Simulation summary

- In₃PAs₂ (P4/mmm): hybrid DFT (HSE06) theoretical bandgap 0.0 eV [measured: In3PAs2 (alloy, F-43m): band gap = 0.7 eV (0 K, transmission edge and photoluminescence)]
- WSiO₄ (I4₁md), I41md order: hybrid DFT (HSE06) theoretical bandgap 1.8 eV
- BaYAlO₄ (Imma), on the lattice of BaScAlO4: TASK theoretical bandgap 4.1 eV
- FeNi₄ (I4/m): HSE12 theoretical bandgap 0.0 eV